{"formula": "Cd4Te3Se", "sg": "P-43m", "case": "-1.6% biaxial strain in the (001) plane", "xc": "r²SCAN", "ρ_calc [g/cm³]": 5.693, "mean nearest-neighbour distance [Å]": 2.736, "smallest first-neighbour distance of selenium [Å]": 2.686, "longest Se bond length in the first coordination shell [Å]": 2.686, "strain perpendicular to the (001) plane [%]": 2.166}
{"formula": "YbPd5Al2", "sg": "I4/mmm", "xc": "GGA-PBEsol", "ρ_calc [g/cm³]": 10.28, "mean nearest-neighbour distance [Å]": 2.631, "a [Å]": 4.090, "length of lattice vector c [Å]": 14.66, "avg. NN distance at the Yb site (12 neighbors) [Å]": 2.925, "experiment": "a = 4.087, c = 14.592 Å (polycrystal, Guinier powder X-ray diffraction)"}
{"formula": "Al4InN2P3", "sg": "I-4m2", "xc": "r²SCAN", "ρ_calc [g/cm³]": 3.451, "mean nearest-neighbour distance [Å]": 2.148, "a [Å]": 3.631, "length of lattice vector c [Å]": 25.09, "avg. NN distance at the In site (4 neighbors) [Å]": 2.465}
{"formula": "Cd4Te3S", "sg": "Pm-3m", "xc": "r²SCAN", "ρ_calc [g/cm³]": 6.793, "mean nearest-neighbour distance [Å]": 2.978, "a [Å]": 5.957, "avg. NN distance at the Cd site (6 neighbors) [Å]": 2.978}
{"formula": "ZnPb5S3Te3", "sg": "P3m1", "xc": "r²SCAN", "ρ_calc [g/cm³]": 7.444, "mean nearest-neighbour distance [Å]": 2.920, "a [Å]": 4.324, "length of lattice vector c [Å]": 21.78, "avg. NN distance at the Zn site (6 neighbors) [Å]": 2.899}
{"formula": "Ga3Ag5", "sg": "C2/m", "xc": "r²SCAN", "ρ_calc [g/cm³]": 9.181, "mean nearest-neighbour distance [Å]": 2.827, "a [Å]": 12.55, "lattice parameter b [Å]": 2.889, "length of lattice vector c [Å]": 9.486, "conventional-cell β [deg]": 128.1}
{"formula": "TlAlPAs", "sg": "I41md", "xc": "r²SCAN", "ρ_calc [g/cm³]": 6.730, "mean nearest-neighbour distance [Å]": 2.549, "a [Å]": 5.435, "length of lattice vector c [Å]": 11.27, "avg. NN distance at the Tl site (5 neighbors) [Å]": 2.778}
{"formula": "Bi4PbSrO8", "sg": "Cm", "xc": "r2SCAN+D3(BJ)", "ρ_calc [g/cm³]": 8.410, "mean nearest-neighbour distance [Å]": 2.132, "a [Å]": 19.43, "lattice parameter b [Å]": 4.337, "length of lattice vector c [Å]": 5.904, "conventional-cell β [deg]": 92.22}
{"formula": "SnVTi2Se8", "sg": "P3m1", "xc": "rev-vdW-DF2", "ρ_calc [g/cm³]": 5.467, "mean nearest-neighbour distance [Å]": 2.588, "a [Å]": 3.594, "length of lattice vector c [Å]": 24.36, "avg. NN distance at the Ti site (6 neighbors) [Å]": 2.572}
{"formula": "BiAu2In", "sg": "Amm2", "xc": "r²SCAN", "ρ_calc [g/cm³]": 12.35, "mean nearest-neighbour distance [Å]": 2.836}
{"formula": "Sc4TaNbCo6", "sg": "I4/mmm", "xc": "r²SCAN", "ρ_calc [g/cm³]": 7.331, "mean nearest-neighbour distance [Å]": 2.659, "a [Å]": 4.391, "length of lattice vector c [Å]": 18.96, "avg. NN distance at the Nb site (8 neighbors) [Å]": 2.620}
{"formula": "PdFeSe4", "sg": "P2_1/c", "xc": "GGA-PBEsol", "ρ_calc [g/cm³]": 7.683, "mean nearest-neighbour distance [Å]": 2.373, "a [Å]": 5.930, "lattice parameter b [Å]": 5.915, "length of lattice vector c [Å]": 5.892, "conventional-cell β [deg]": 90.75}
{"formula": "GaAuS2", "sg": "I-42d", "xc": "HSE", "ρ_calc [g/cm³]": 6.473, "a [Å]": 5.647, "avg. NN distance at the Au site (4 neighbors) [Å]": 2.512}
{"formula": "CaSc2O4", "sg": "Fd-3m", "xc": "HSE", "ρ_calc [g/cm³]": 3.464, "mean nearest-neighbour distance [Å]": 2.140, "a [Å]": 9.061, "avg. NN distance at the Sc site (6 neighbors) [Å]": 2.127, "experiment": "CaSc2O4 (Pnma): density 3.89 g/cm³"}
{"formula": "AlLi7", "sg": "P-1", "xc": "r²SCAN", "ρ_calc [g/cm³]": 0.844, "mean nearest-neighbour distance [Å]": 2.832, "a [Å]": 5.105, "lattice parameter b [Å]": 5.171, "length of lattice vector c [Å]": 5.928, "avg. NN distance at the Li site (12 neighbors) [Å]": 2.982}
{"formula": "Ta2V2CrRh", "sg": "Cm", "xc": "r²SCAN", "ρ_calc [g/cm³]": 11.70, "mean nearest-neighbour distance [Å]": 2.611, "a [Å]": 8.647, "lattice parameter b [Å]": 8.666, "length of lattice vector c [Å]": 5.165, "conventional-cell β [deg]": 114.8}